{"compound": "UCoGe", "space_group": "Pnma", "method": "r²SCAN", "magnetisation [T]": 0.25, "spin polarisation at Fermi level [%]": 44, "measured": "saturation moment per atom = 0.016 μB (orthorhombic TiNiSi type, single crystal, 0 K, magnetization versus temperature)"}
{"compound": "Y2Au3GaAl4", "space_group": "P-4m2", "method": "r²SCAN", "states at Fermi level with spin-orbit coupling [per eV per atom]": 0.34}
{"compound": "Mg₃Rh₂PtZn₃", "space_group": "P6̄2m", "method": "r²SCAN", "electrons per atom (filled shells, Rh 4d)": 8.9, "band centre from the Fermi level (filled shells, Rh 4d) [eV]": -2.10, "electrons per atom (filled shells, Pt 5d)": 9.4, "band centre from the Fermi level (filled shells, Pt 5d) [eV]": -3.74, "electrons per atom (filled shells, Zn 3d)": 10, "band centre from the Fermi level (filled shells, Zn 3d) [eV]": -7.33}
{"compound": "La₂YScP₄", "space_group": "P2/m", "method": "r²SCAN", "absorption of a small sphere in water (400 to 700 nm) [μm²/μm³]": 11, "absorption of a small sphere in water (700 to 1350 nm) [μm²/μm³]": 4.5}